Q: What does r2SCAN0 give for wurtzite gallium nitride?
A: The bulk modulus is 214 GPa.
In the lab, it shows a bulk modulus of 210 GPa (wurtzite, 300 K, adiabatic, from the measured elastic constants).

Task: estimate the DFT-LDA result for h-yttrium indium oxide.
Answer: static dielectric constant 12.6
Measurements on it find a static permittivity of 10 (295 K, impedance spectroscopy).

Q: What does HSE06+D3 give for HgTe (mercury telluride) in No. 216?
A: The lattice constant a is 6.448 Å.
In the lab, it shows a = 6.43 Å (zincblende, 298 K).

Q: What does an optimally tuned hybrid with spin-orbit coupling give for LiGaO2 in Pna21 (on the r2SCAN structure)?
A: The calculated band gap is 6.43 eV.
As measured, it has a band gap of 5.6 eV (powder, optical band gap).

Q: What does HISS give for PdK2Se10 in No. 55 (structure from r2SCAN with the rVV10 vdW correction)?
A: The calculated band gap is 1.95 eV.

Q: What does r²SCAN give for rutile ruthenium(IV) oxide (remark: the same as without the splitting, since it is a metal in r²SCAN)?
A: The highest phonon at Γ with LO-TO splitting is 709 cm⁻¹.

Q: What does revPBE+D3 give for tetragonal bismuth oxide bromide (remark: the highest polar mode's)?
A: The TO phonon at Γ is 450 cm⁻¹.

Task: estimate the PBE0 result for DyFeO3 in Pnma (remark: in its own antiferromagnetic order; 4f moments left out).
Answer: net magnetic moment 0.00 μB per atom

Task: estimate the r²SCAN result for SbO2 in Pna21.
Answer: lattice constant a 5.452 Å, lattice constant b 4.832 Å and lattice constant c 11.839 Å
Experimentally, it has a = 5.436, b = 4.81, c = 11.76 Å (diffraction, on the paper's own axes).

Task: estimate the BEEF-vdW result for BiTl2P2S7 in No. 15.
Answer: formation energy -0.42 eV per atom

Task: estimate the rVV10 result for Ni2B (dinickel boride) in No. 140.
Answer: volume 8.9 Å³ per atom
Measurements on it find a volume of 8.82 Å³/atom (diffraction).

Task: estimate the PBE+D3 result for Mn2SrAs2 in No. 164.
Answer: spin moment of Mn 3.41 μB
Measurements on Mn2SrAs2 (P-3m1) find an ordered moment of 3.6 μB (trigonal CaAl2Si2-type, for Mn, neutron diffraction).

Q: What does r2SCANh give for alpha-molybdenum disilicide in No. 139?
A: The formation energy is -0.52 eV per atom.
Measurements on it find a formation enthalpy of -131 kJ/mol, or -0.454 eV/atom (298 K, thermochemical tables).

Q: What does revPBE+D3 give for C-type scandia?
A: The electronic permittivity is 4.58.
When it is measured, the electronic permittivity is 3.96 (square of refractive index).

Task: estimate the rev-vdW-DF2 result for Zn4Si2O7(OH)2·H2O in Imm2.
Answer: volume 11.7 Å³ per atom
As measured, Zn4Si2O7(OH)2·H2O (Imm2) has a volume of 11.46 Å³/atom (70 K, diffraction).

Q: What does r2SCANh give for B20 iron germanide in No. 198?
A: The spin moment of Fe is 2.72 μB.
Experiment gives it an ordered moment of 1 μB (cubic B20, for Fe, quoted from earlier work).